intermetallic TiWAl4 (space group #38) by SevenNet-l3i5 (machine-learned potential) → Hill shear modulus 46.06 GPa, E_Hill 123.5 GPa
Cd3MgSe2Te2 (space group #156) by SevenNet-0 (machine-learned potential) → Hill shear modulus 10.95 GPa, E_Hill 29.99 GPa, C11 50.96 GPa, C12 31.54 GPa, C13 29.08 GPa, C33 64.36 GPa
Na2H6SeSO10 (space group #1) by DFT (PBEsol) → Hill shear modulus 12.05 GPa, E_Hill 31.17 GPa, highest phonon frequency at q = 0 for the cell used in the calculation 3406 cm-1, alloy formation enthalpy from the Cc parent compounds NaH3SO5 and NaH3SeO5 0.498 meV atom⁻¹, Hill-averaged Poisson ratio 0.293, longitudinal acoustic velocity (polycrystalline average) 4.147 km s⁻¹
AlGaInBSb4 (space group #8) by PET-MAD-S 1.6 (machine-learned potential) → Hill shear modulus 31.08 GPa, E_Hill 78.29 GPa, highest phonon frequency at q = 0 for the cell used in the calculation 488.0 cm-1, alloy formation enthalpy from the Cm parent compounds InGaAl2Sb4 and InGaB2Sb4 38.29 meV atom⁻¹, Hill-averaged Poisson ratio 0.259, Vickers hardness H_V from an empirical formula 4.694 GPa
ordered Ta0.5Nb0.5N (space group #7) by PET-OMAD-S (machine-learned potential) → Hill shear modulus 194.0 GPa, E_Hill 480.5 GPa, highest phonon frequency at q = 0 for the cell used in the calculation 550.5 cm-1, alloy formation enthalpy from the I41md parent compounds NbN and TaN -5.419 meV atom⁻¹, Hill-averaged Poisson ratio 0.238, longitudinal acoustic velocity (polycrystalline average) 6.934 km s⁻¹
Ge3Sn3P5N3 (space group #174) by PET-MAD-S 1.6 (machine-learned potential) → Hill shear modulus 28.84 GPa, E_Hill 71.85 GPa, C11 82.20 GPa, C12 27.45 GPa, C13 16.86 GPa, C33 144.8 GPa
ordered P2Se0.5S2.5 (space group #8) by PBE+D3(BJ) → Hill shear modulus 22.66 GPa, E_Hill 53.82 GPa, highest phonon frequency at q = 0 for the cell used in the calculation 441.6 cm-1
ordered Si0.875Ge0.125 (space group #215) by PET-OMat-S (machine-learned potential) → Hill shear modulus 58.85 GPa, E_Hill 143.1 GPa, enthalpy of mixing ΔH_mix with respect to pure Fd-3m silicon and Fd-3m germanium 7.962 meV atom⁻¹, Hill-averaged Poisson ratio 0.215, Vickers hardness H_V from an empirical formula 8.886 GPa, longitudinal acoustic velocity (polycrystalline average) 7.765 km s⁻¹
YSc3B8 (yttrium scandium boride) (space group #191) by MACE-MPA-0 (machine-learned potential) → Hill shear modulus 165.8 GPa, E_Hill 393.6 GPa, C11 461.0 GPa, C12 66.42 GPa, C13 113.2 GPa, C33 378.2 GPa
ordered Si0.5Sn0.25Ge0.25 (space group #123) by PET-OMAD-S (machine-learned potential) → Hill shear modulus 31.92 GPa, E_Hill 84.43 GPa, alloy formation enthalpy from the Fm-3m parent compounds SiSn and SiGe 54.71 meV atom⁻¹, Hill-averaged Poisson ratio 0.323, longitudinal acoustic velocity (polycrystalline average) 4.826 km s⁻¹, v_t (polycrystal) 2.470 km s⁻¹
ordered Mg0.75Cd0.25O (space group #221) by DFT (r2SCAN) → Hill shear modulus 97.30 GPa, E_Hill 243.3 GPa, alloy formation enthalpy from the Fm-3m parent compounds CdO and MgO 152.0 meV atom⁻¹, Hill-averaged Poisson ratio 0.251, longitudinal acoustic velocity (polycrystalline average) 7.736 km s⁻¹, v_t (polycrystal) 4.464 km s⁻¹
GaAl2In3P2As4 (space group #5) by MACE-MPA-0 (machine-learned potential) → Hill shear modulus 28.32 GPa, E_Hill 74.32 GPa, highest phonon frequency at q = 0 for the cell used in the calculation 376.9 cm-1, alloy formation enthalpy from the P2 parent compounds In3Ga3P2As4 and In3Al3P2As4 2.693 meV atom⁻¹, Hill-averaged Poisson ratio 0.312, Vickers hardness H_V from an empirical formula 4.276 GPa
Al2ZnP2I2 (space group #42) by PET-MAD-S 1.6+D3(BJ) (machine-learned potential) → Hill shear modulus 16.15 GPa, E_Hill 39.73 GPa, Hill-averaged Poisson ratio 0.230
chalcopyrite copper indium diselenide by DFT (r2SCAN) → Hill shear modulus 23.26 GPa, E_Hill 61.93 GPa, C11 79.27 GPa, C12 51.77 GPa, C13 52.05 GPa, C33 80.14 GPa; vs observed: shear modulus 21.81 GPa (polycrystal, 295 K, from pulse-echo speeds of sound), Young's modulus 58.94 GPa (polycrystal, 295 K, from pulse-echo speeds of sound)
zinc blende cadmium sulfide (space group #216) by DFT (PBE) → Hill shear modulus 17.39 GPa, E_Hill 47.11 GPa, C11 66.83 GPa, C12 47.53 GPa, C44 25.78 GPa, Hill-averaged Poisson ratio 0.354; vs observed: CdS (P63mc): Young's modulus 45 GPa; CdS (hexagonal, P63mc): shear modulus 15 GPa (polycrystal, 293 K), Poisson's ratio 0.38 (293 K, polycrystal average from single-crystal data)
ordered Hf0.75Zr0.25O2 (space group #1) by MACE-MPA-0 (machine-learned potential) → Hill shear modulus 100.4 GPa, E_Hill 258.6 GPa, highest phonon frequency at q = 0 for the cell used in the calculation 693.6 cm-1, alloy formation enthalpy from the Pca21 parent compounds HfO2 and ZrO2 1.616 meV atom⁻¹, Hill-averaged Poisson ratio 0.287, longitudinal acoustic velocity (polycrystalline average) 6.060 km s⁻¹
ZrGeSi4N8 (space group #6) by GFN1-xTB (tight binding) (remark: doubtful: the cell is unstable against strain in DFT) → Hill shear modulus 56.27 GPa, E_Hill 145.7 GPa, Hill-averaged Poisson ratio 0.295, longitudinal acoustic velocity (polycrystalline average) 7.048 km s⁻¹, v_t (polycrystal) 3.803 km s⁻¹, θ_D from the mean sound velocity 554.6 K
ordered Sb2Se1.5Te1.5 (space group #12) by DFT (PBE) (remark: doubtful) → Hill shear modulus 11.65 GPa, E_Hill 28.40 GPa, Hill-averaged Poisson ratio 0.219, longitudinal acoustic velocity (polycrystalline average) 2.374 km s⁻¹, v_t (polycrystal) 1.424 km s⁻¹, θ_D from the mean sound velocity 147.8 K
ordered Ta0.5Nb0.5P2 (space group #8) by DFT (PBE) (remark: doubtful) → Hill shear modulus 111.6 GPa, E_Hill 271.2 GPa, Hill-averaged Poisson ratio 0.215, longitudinal acoustic velocity (polycrystalline average) 6.702 km s⁻¹, v_t (polycrystal) 4.038 km s⁻¹, θ_D from the mean sound velocity 526.7 K
intermetallic Zr4MnAl7 (space group #38) by MACE-MPA-0 (machine-learned potential) → Hill shear modulus 70.52 GPa, E_Hill 175.9 GPa, highest phonon frequency at q = 0 for the cell used in the calculation 394.1 cm-1, alloy formation enthalpy from the P63/mmc parent compounds ZrMn2 and ZrAl2 -18.28 meV atom⁻¹, Hill-averaged Poisson ratio 0.247, longitudinal acoustic velocity (polycrystalline average) 6.595 km s⁻¹
LiB2C4 (space group Amm2) by PET-OMAD-S (machine-learned potential) → Hill shear modulus 77.30 GPa, E_Hill 188.5 GPa
intermetallic Ir3Ni2PtCu3 (space group #157) by PET-OMat-S (machine-learned potential) → Hill shear modulus 94.37 GPa, E_Hill 247.2 GPa, highest phonon frequency at q = 0 for the cell used in the calculation 236.7 cm-1, alloy formation enthalpy from the P3m1 parent compounds IrNiCu and IrPtCu -18.05 meV atom⁻¹, Hill-averaged Poisson ratio 0.310, longitudinal acoustic velocity (polycrystalline average) 4.759 km s⁻¹
ordered InSe0.5S0.5 (space group #187) by PBE+D3(BJ) → Hill shear modulus 16.17 GPa, E_Hill 41.10 GPa, C11 70.00 GPa, C12 24.58 GPa
intermetallic Y3ScCu4 (space group #229) by PET-OMAD-S (machine-learned potential) → Hill shear modulus 35.05 GPa, E_Hill 91.20 GPa, highest phonon frequency at q = 0 for the cell used in the calculation 178.2 cm-1, Hill-averaged Poisson ratio 0.301, longitudinal acoustic velocity (polycrystalline average) 4.485 km s⁻¹, v_t (polycrystal) 2.393 km s⁻¹
Fe4Li4P2SbAs (space group #107) by PET-OMat-S (machine-learned potential) → Hill shear modulus 32.71 GPa, E_Hill 82.85 GPa, highest phonon frequency at q = 0 for the cell used in the calculation 454.1 cm-1, alloy formation enthalpy from the P4mm parent compounds Li2Fe2PAs and Li2Fe2PSb 6.764 meV atom⁻¹
zinc blende aluminum arsenide by PET-OMAD-S (machine-learned potential) → Hill shear modulus 36.60 GPa, E_Hill 92.99 GPa, C11 99.95 GPa, C12 51.34 GPa, C44 48.16 GPa, Hill-averaged Poisson ratio 0.271; vs observed: shear modulus 42.4 GPa, Young's modulus 116 GPa, C11 120 GPa, C12 57.5 GPa (zincblende), C44 59.4 GPa (cubic, 298 K), Poisson's ratio 0.27
TaVH (space group Cm) by PET-OMat-S (machine-learned potential) → Hill shear modulus 42.23 GPa, E_Hill 117.3 GPa
Al3InGa4As8 (aluminum indium gallium arsenide) (space group #160) by GFN1-xTB (tight binding) → Hill shear modulus 24.43 GPa, E_Hill 64.25 GPa, C11 97.21 GPa, C12 46.49 GPa, C13 34.02 GPa, C33 98.63 GPa
Si5C3Sn2 (space group Cm) by PET-OMat-S (machine-learned potential) → Hill shear modulus 45.20 GPa, E_Hill 116.1 GPa, highest phonon frequency at q = 0 for the cell used in the calculation 950.6 cm-1, Hill-averaged Poisson ratio 0.285, longitudinal acoustic velocity (polycrystalline average) 5.975 km s⁻¹, v_t (polycrystal) 3.278 km s⁻¹
TiZrSrBaO6 (space group #25) by rigid-ion Morse (force field) (remark: doubtful) → Hill shear modulus 95.26 GPa, E_Hill 241.2 GPa, highest phonon frequency at q = 0 for the cell used in the calculation 901.2 cm-1, Hill-averaged Poisson ratio 0.266, longitudinal acoustic velocity (polycrystalline average) 7.267 km s⁻¹, v_t (polycrystal) 4.101 km s⁻¹
TiMoAl4 (space group P2/m) by PET-OMat-S (machine-learned potential) → Hill shear modulus 64.16 GPa, E_Hill 163.1 GPa
InGaAl3As5 (indium gallium aluminum arsenide) (space group #8) by SevenNet-l3i5 (machine-learned potential) → Hill shear modulus 29.37 GPa, E_Hill 75.78 GPa, highest phonon frequency at q = 0 for the cell used in the calculation 347.2 cm-1, Hill-averaged Poisson ratio 0.290, Vickers hardness H_V from an empirical formula 4.436 GPa, longitudinal acoustic velocity (polycrystalline average) 4.817 km s⁻¹